InGa2Al3P6 (Cm)
functional: PBE+D3(BJ)
remark: doubtful: it includes the strain energy of another functional's geometry
energy of formation: -0.4 eV per atom

CeRh2P2 (P4/nmm), (100) surface, 8.2 Å film
functional: WC
remark: doubtful: it includes the strain energy of another functional's geometry
surface energy: 1.4 J/m²

In2GaSb3 (P3m1)
functional: DFT (PBEsol)
lattice constant a: 4.518 Å
lattice constant c: 11.08 Å

NbSSe (P3m1), atomically thin sheet, 3L
functional: PBE+D3(BJ)
mean distance to the nearest neighbour: 2.512 Å
height between the outermost atoms: 15.10 Å
mean spacing of the layers: 5.924 Å

(001)-oriented rock-salt potassium fluoride surface, film 16.3 angstroms in thickness
functional: DFT (PBEsol)
surface energy: 0.3 J/m²

sodium chromite (C2/m), Sr dopant on a Na site (SrNa), 1 out of 8
functional: DFT (PBE)
substitution energy: 0.7 eV

(100)-oriented Cs3BrI2 surface (Cmmm), film 12.6 angstroms in thickness
functional: DFT (PBEsol)
surface energy: 0.1 J/m²

(001)-oriented pyrite-type palladium diselenide surface, film 12.2 angstroms in thickness
functional: PET-MAD-S 1.6 (machine-learned potential)
surface energy: 0.3 J/m²

W2Co2BAs (Pmn21)
functional: DFT (PBEsol)
lattice constant a: 3.422 Å
lattice constant b: 6.018 Å
lattice constant c: 6.775 Å
density: 13.60 g/cm³
mean distance to the nearest neighbour: 2.241 Å
shortest distance between two atoms: 2.147 Å

ordered TiSi0.5Ge0.5 (C2/m), In dopant on a Si site (InSi), 25% In substitution
functional: DFT (PBEsol)
density of states within about 0.4 eV of the Fermi level: 0.655 states/eV per atom

ordered Cd0.5Zn0.5S0.75Te0.25 (P3m1)
functional: PET-MAD-S 1.6 (machine-learned potential)
energy of formation: -0.7 eV per atom

hcp magnesium
functional: PET-OMAD-S (machine-learned potential)
volume: 22 Å³ per atom
expt.: volume 23.79 Å³/atom (diffraction)

(100)-oriented Ni2Cu5 surface (C2/m), film 8.2 angstroms in thickness
functional: DFT (PBE)
remark: doubtful: it includes the strain energy of another functional's geometry
surface energy: 1.7 J/m²

NiO (R-3m)
functional: DFT (r2SCAN)
theoretical widest gap near the Fermi level: 2.359 eV
theoretical gap between filled and empty levels: 2.359 eV
expt.: band gap 3.5 eV (4 K, optical reflectivity)

Ge2SSe (Pmc21)
functional: rVV10
volume: 24 Å³ per atom

(11-20)-oriented ordered In0.5Ga0.5As0.5Sb0.5 surface (R3m), film 6.6 angstroms in thickness
functional: DFT (LDA)
ionization potential: 4.9 eV

WMoSO3 (Amm2)
functional: DFT (PBEsol)
density of states within about 0.4 eV of the Fermi level: 0.388 states/eV per atom

(001)-oriented TiNbN2 surface (I41/amd), film 8.6 angstroms in thickness
functional: DFT (PBEsol)
density of states within about 0.2 eV of the Fermi level: 0.510 states/eV per atom

cuprostibite (dicopper antimonide), (001) surface, film 18.4 angstroms in thickness
functional: DFT (LDA)
remark: doubtful
density of states within about 0.2 eV of the Fermi level: 0.382 states/eV per atom

LaTiSi2 (Pmn21)
functional: DFT (PBEsol)
lattice constant a: 3.725 Å
lattice constant b: 7.711 Å
lattice constant c: 5.343 Å
density: 5.258 g/cm³
mean distance to the nearest neighbour: 2.612 Å
shortest distance between two atoms: 2.448 Å

Ti4SiPd (P-6m2), (11-20) surface, 4.5 Å film
functional: DFT (PBE)
work function: 4.0 eV

(10-10)-oriented Sn3SSe2 surface (P-3m1), film 7.2 angstroms in thickness
functional: MACE-MPA-0 (machine-learned potential)
surface energy: 0.2 J/m²

CaFeSi2O6 (C2/c)
functional: DFT (r2SCAN)
largest spin moment on one atom: 3.662 μB

ilmenite-type zinc metagermanate, neutral Zn vacancy (VZn), cell size N_atoms = 40
functional: DFT (r2SCAN)
net spin moment of the cell: 2 μB
largest spin moment on one atom: 0.163 μB

(110)-oriented niobium phosphide surface (I41md), film 4.7 angstroms in thickness
functional: DFT (PBE)
mean distance to the nearest neighbour: 2.501 Å
distance between the film's outermost nuclei: 3.813 Å
shortest distance between two atoms: 2.464 Å

(100)-oriented HfSnO4 surface (C2/m), film 10.5 angstroms in thickness
functional: DFT (r2SCAN)
surface energy: 1.4 J/m²

SnSi4C3Ge2 (Cm)
functional: DFT (PBEsol)
lattice constant a: 5.989 Å
lattice constant b: 3.458 Å
lattice constant c: 14.87 Å

cadmium thioaluminate (I41/amd), Se dopant on a S site (SeS), 1 out of 16
functional: PBE0@PBE
theoretical widest gap near the Fermi level: 4.005 eV
theoretical gap between filled and empty levels: 4.005 eV
expt.: undoped CdAl2S4 (I-4): band gap 3.82 eV (single crystal, 295 K, transmittance and reflectance)

ordered Hf0.4Zr0.6S2 (C2/m), atomically thin sheet, 2L
functional: PBE+D3(BJ)
theoretical band gap: 1.0 eV

RbCd2Hg2As3 (P-4m2)
functional: HSE03
theoretical band gap: 0.0 eV

3R-silver indium oxide, neutral O vacancy (VO), relative to the pure elements, supercell of 28 atoms
functional: r2SCAN+D3(BJ)
remark: doubtful: it includes the strain energy of another functional's geometry
defect formation energy: 3.8 eV

BC2N (Pmm2)
functional: DFT (PBEsol)
lattice constant a: 2.525 Å
lattice constant b: 2.550 Å
lattice constant c: 3.627 Å